(C4H6O4)(CH4ON2) (C2/c): calculated and measured properties

Volume: calculated: r2SCAN+D3(BJ) 8.513 Å³/atom; PET-OMAD-S+D3(BJ) (machine-learned potential) 8.433 Å³/atom; r2SCAN+rVV10 8.4 Å³/atom; rVV10 8.633 Å³/atom | experiment: 8.90 Å³/atom (150 K, diffraction)